Simulation summary

| Formula | Symmetry | System | Functional | Remark | Volume [Å³ per atom] | experimental value |
|---|---|---|---|---|---|---|
| trigonal WNb₂C₃ | P-3m1, trigonal | -1% biaxial strain in the (0001) plane | PBE | - | 10.9 | - |
| rhombohedral InGaPSb | R3m, rhombohedral | +1.5% uniaxial strain along [11-20] | SevenNet-l3i5 (machine-learned potential) | - | 28.4 | - |
| rhombohedral PdNi | R-3m, rhombohedral | - | LDA | - | 12.4 | - |
| rock-salt MgS | Fm-3m | - | PBEsol | - | 17.4 | volume 17.61 Å³/atom (diffraction) |
| Ruddlesden-Popper Sr₂MnO₄ | - | at 6 GPa | SevenNet-0 (machine-learned potential) | - | 12.7 | Sr2MnO4 (I4/mmm) at ambient pressure: volume 12.80 Å³/atom (diffraction) |
| TiNbGe4 | F222 | at 20 GPa | PBEsol | - | 14.0 | - |
| SnSi4C5 | Cm | +1% uniaxial strain along [010] | r²SCAN | - | 11.4 | - |
| layered perovskite Sr₂RuO₄ | I4/mmm, tetragonal | -4.5% biaxial strain in the (001) plane | PBEsol | - | 12.4 | unstrained Sr2RuO4 (I4/mmm): volume 13.56 Å³/atom (diffraction) |
| tetragonal BiTaO₄ | I4₁/amd, tetragonal | -2% uniaxial strain along [001] | PET-OMAD-S+D3(BJ) (machine-learned potential) | - | 15.2 | unstrained BiTaO4 (Pnna): volume 13.72 Å³/atom (diffraction) |
| fluorite-type CoSi₂ | - | at 10 GPa | PBE | - | 12.3 | CoSi2 (Fm-3m) at ambient pressure: volume 12.87 Å³/atom (diffraction) |
| rhombohedral Li₇BiO₆ | R3, rhombohedral | - | PBEsol | - | 9.8 | - |
| FeNi2TeO6 | R3 | - | MACE-MPA-0 (machine-learned potential) | - | 11.1 | - |
| trigonal In₂GaAsSb₂ | P3m1, trigonal | - | rSCAN | - | 30.9 | - |
| rock-salt ScN | Fm-3m | - | PBE | - | 11.5 | volume 11.39 Å³/atom (diffraction) |
| tetragonal CuAuRe₂O₈ | I-4, tetragonal | - | r²SCAN | - | 13.1 | - |
| AgCuCl2 | R-3m | - | GFN1-xTB (tight binding) | - | 18.9 | - |
| trigonal YLuAl₂O₆ | P-3m1, trigonal | -1% biaxial strain in the (10-10) plane | MACE-MPA-0 (machine-learned potential) | - | 11.6 | - |
| cubic AlB₃P₄ | P-43m, cubic | +0.5% uniaxial strain along [111] | PBEsol | - | 13.7 | - |
| hexagonal SiSn | P6₃mc, hexagonal | at 2 GPa | PBEsol | - | 26.1 | - |
| monoclinic RuIr₂Co | C2/m, monoclinic | -1.6% biaxial strain in the (001) plane | PBE | - | 13.2 | - |
| tetragonal Ba₂TiO₄ | I4/mmm, tetragonal | - | PET-MAD-S 1.6 (machine-learned potential) | - | 15.3 | Ba2TiO4 (P21/c): volume 17.61 Å³/atom (diffraction) |
| orthorhombic CoPt₂Ni | Cmmm, orthorhombic | - | PBEsol | not the ground state | 12.9 | - |
| In3AlP2As2 | Cm | +2% biaxial strain in the (001) plane | PET-OMat-S (machine-learned potential) | - | 27.0 | - |
| MgCd2ZnS4 | P3m1 | -2.4% uniaxial strain along [11-20] | PBEsol | - | 22.6 | - |